Task: estimate the PBEsol result for ordered Mg<sub>0.125</sub>Zn<sub>0.875</sub>O [Amm2].
Answer: directional harmonic mean hole mass ⟨1/m<sub>h</sub>*⟩⁻¹ 0.481 mₑ

Q: What does SCAN give for AuAg2In [Fm-3m] (at 6 GPa)?
A: The DOS near E<sub>F</sub> (about ±0.2 eV) is 0.253 states/eV per atom and the Fermi-surface average of v<sub>F</sub> is 13.98 10⁵ m/s.

Task: estimate the r2SCAN+rVV10 result for ZrSn4S8Se2 [P3m1] (+1% biaxial strain in the (0001) plane).
Answer: directional harmonic mean hole mass ⟨1/m<sub>h</sub>*⟩⁻¹ 0.769 mₑ

Task: estimate the vdW-DF-cx result for AsCa<sub>3</sub>Sb [Pmm2] ((001)-plane biaxial strain: +1%) (remark: doubtful).
Answer: conduction-band effective mass 0.29 mₑ

Task: estimate the rev-vdW-DF2 result for CrTe<sub>2</sub> [Pa-3] (remark: doubtful: differences from other cells or methods may come from unequal k-meshes, smearings or other settings).
Answer: electron spin polarization in an energy window around E<sub>F</sub> -3.22 %

Task: estimate the r2SCAN result for BaO<sub>14</sub>P<sub>4</sub>V<sub>2</sub> [P-1].
Answer: largest single-site spin moment (m<sub>max</sub>) 1.850 μ_B

Q: What does PBE give for a freestanding sheet of AuBr (-1% in-plane biaxial strain)?
A: The average nearest-neighbor distance ⟨d<sub>NN</sub>⟩ is 2.493 Å, the out-of-plane distance between the outermost atoms is 4.017 Å, the minimum distance from Br to its nearest neighbors is 2.493 Å and the longest Br–X distance (X = first-shell neighbor) is 2.493 Å.

Task: estimate the revTPSS result for Pb2ZrSnO6 [R3m].
Answer: directional harmonic mean hole mass ⟨1/m<sub>h</sub>*⟩⁻¹ 0.848 mₑ

Q: What does SevenNet-l3i5 (machine-learned potential) give for Sn2Si2CGe3 [Amm2] (remark: doubtful: it relaxed to a cell whose proportions differ from the given one's by over 8%)?
A: The cell volume per atom is 22.0 Å³ per atom.

Task: estimate the PET-OMat-S (machine-learned potential) result for Ca2Ti2MnO8 [C2/m] (+1% biaxial strain in the (001) plane) (remark: without LO-TO splitting).
Answer: highest phonon wavenumber at q = 0 (without LO–TO splitting) 649 cm^-1

Q: What does PBEsol give for HMo [P4<sub>2</sub>/mmc]?
A: The DOS near E<sub>F</sub> (about ±0.2 eV) is 0.537 states/eV per atom and the Fermi-surface average of v<sub>F</sub> is 5.065 10⁵ m/s.

Task: estimate the PBE result for half-Heusler BiPtY.
Answer: density 10.67 g/cc, average nearest-neighbor distance ⟨d<sub>NN</sub>⟩ 2.920 Å, unit cell dimension a 6.745 Å and mean Y-site bond distance (CN = 4) 2.920 Å
In experiments on it, a = 6.64 Å (half-Heusler (MgAgAs type), single crystal, X-ray diffraction).

Task: estimate the PBEsol result for ordered Mg<sub>0.2</sub>Zn<sub>0.8</sub>O [I-4] ((001)-plane biaxial strain: -1%).
Answer: unit cell dimension a 7.136 Å, unit cell dimension c 4.628 Å, density 5.156 g/cc, average nearest-neighbor distance ⟨d<sub>NN</sub>⟩ 1.967 Å, minimum distance from Zn to its nearest neighbors 1.970 Å and longest Zn–X distance (X = first-shell neighbor) 1.975 Å

Q: What does r2SCAN give for TaC [P-62m]?
A: The compression modulus is 273 GPa.
In the lab, TaC (rock salt, Fm-3m) shows a bulk modulus of 283 GPa (single crystal, from measured single-crystal elastic constants).

Task: estimate the PBE result for CdMnTe<sub>2</sub> [Cmmm] ((100)-plane biaxial strain: -2%).
Answer: unit cell dimension a 8.257 Å, lattice parameter b 11.72 Å, unit cell dimension c 4.277 Å, density 6.779 g/cc and average nearest-neighbor distance ⟨d<sub>NN</sub>⟩ 2.925 Å

Task: estimate the HSE06@PBE result for thortveitite-type Ge<sub>2</sub>In<sub>2</sub>O<sub>7</sub> [C2/m] (ε_[010] = +1%, uniaxial).
Answer: computed E<sub>g</sub> (direct) 3.729 eV
When unstrained Ge2In2O7 (C2/m) is measured, the band gap is 4.43 eV.